DFT results

| formula | space group | system | theory | remark | result | experiment |
|---|---|---|---|---|---|---|
| RuAg₄ | R3̄m | using the RuPt₄ cell parameters | DFT-PBEsol | doubtful | largest spin moment on one atom 0.511 μB | - |
| Ge₂NiF₆ | P3̄ | - | hybrid DFT (HSE06) | - | largest spin moment on one atom 1.806 μB | - |
| CsErTe₂ | R3̄m | - | hybrid DFT (HSE06) | not the ground state | largest spin moment on one atom 3.010 μB | - |
| Sr₂TiRuO₆ | I4/m | at 5 GPa | hybrid DFT (HSE06) | - | largest spin moment on one atom 1.487 μB | - |
| BaSr₂NiO₄ | C2/c | at 7.5 GPa | optB88-vdW | - | largest spin moment on one atom 1.240 μB | - |
| NbCo₃S₄ | P4̄3m | - | hybrid DFT (HSE06) | not the ground state | largest spin moment on one atom 2.054 μB | - |
| chromium tetrafluoride | P2₁/c | - | vdW-DF2 | - | largest spin moment on one atom 1.896 μB | - |
| Au₂CrO₂ | P3̄m1 | +1% isotropic strain within the (0001) plane | r2SCAN+SOC | - | largest spin moment on one atom 2.728 μB; largest orbital moment on one atom, in size 0.025 μB | - |
| Ba₃RhO₆ | C2/m | - | hybrid DFT (HSE06) | not the ground state | largest spin moment on one atom 1.509 μB | - |
| GdSiO | C2/m | -2% [112̄0] uniaxial strain | r2SCANh | - | largest spin moment on one atom 6.933 μB; energy relative to the unstrained cell 3.946 meV/atom; uniaxial stress, positive in tension -3.562 GPa | - |
| Ba₂LaRuO₆ | R3̄ | +1.5% isotropic strain within the (0001) plane | r2SCAN+SOC | not the ground state | largest spin moment on one atom 2.084 μB; largest orbital moment on one atom, in size 0.024 μB | unstrained Ba2LaRuO6 (P-1): ordered moment = 1.96 μB (powder, for Ru, neutron diffraction) |
| hexagonal GOS | P3̄m1 | - | DFT-PBEsol | - | largest spin moment on one atom 6.780 μB | ordered moment = 6.78 μB (powder, for Gd, 1.8 K, magnetisation plateau above 12 T) |
| CuV2O6 | P-1 | +1% uniaxial strain along [001] | hybrid DFT (HSE06) | - | largest spin moment on one atom 0.769 μB; energy relative to the unstrained cell 0.258 meV/atom; uniaxial stress, positive in tension 0.670 GPa | unstrained CuV2O6 (triclinic, P-1): ordered moment = 0.7 μB (for Cu, 0 K, powder neutron diffraction with NMR extrapolation) |
| Bi2CrInO6 | R3 | - | hybrid DFT (HSE06) | - | largest spin moment on one atom 2.616 μB | - |
| copper metasilicate | Pmma | uniaxial [010] strain of +3%, laterally clamped | rev-vdW-DF2+U | not the ground state | largest spin moment on one atom 0.726 μB | - |
| Cs₂KMoBrF₅ | I4mm | - | PBEsol+SOC | - | largest spin moment on one atom 2.485 μB; largest orbital moment on one atom, in size 0.078 μB | - |
| NiC₂N₂S₂ | P1̄ | - | rVV10+SOC | - | largest spin moment on one atom 1.293 μB; largest orbital moment on one atom, in size 0.096 μB | NiC2N2S2 (C2/m): ordered moment = 1.75 μB (for Ni, at 1.5 K, by neutron diffraction, on a powder) |
| ilmenite-type nickel(II) titanate | - | - | r2SCAN0 | not the ground state | largest spin moment on one atom 1.765 μB | ordered moment = 2.25 μB (ilmenite, for Ni) |
| CaMnCr₄Se₈ | F4̄3m | - | DFT-PBEsol | - | largest spin moment on one atom 4.200 μB; hole mass (harmonic mean over directions) 2.078 m_e | - |
| MoVSe₄ | P6̄m2 | - | SCAN | - | largest spin moment on one atom 1.089 μB | - |
| NaLaVO₄ | P4/nmm | -2.25% [001] uniaxial strain | HSE12 | not the ground state | largest spin moment on one atom 0.773 μB; energy relative to the unstrained cell 1.831 meV/atom; uniaxial stress, positive in tension -2.089 GPa | - |
| SrCoS₂O₈ | C2/m | - | LDA+U | - | largest spin moment on one atom 2.734 μB | - |
| CaInVF₆ | P312 | -0.75% [0001] uniaxial strain | hybrid DFT (HSE06) | - | largest spin moment on one atom 1.662 μB; energy relative to the unstrained cell 0.067 meV/atom; uniaxial stress, positive in tension -0.157 GPa | - |
| MoN₂F₄ | P1̄ | -1.6% [100] uniaxial strain | DFT (LDA) | - | largest spin moment on one atom 0.967 μB | - |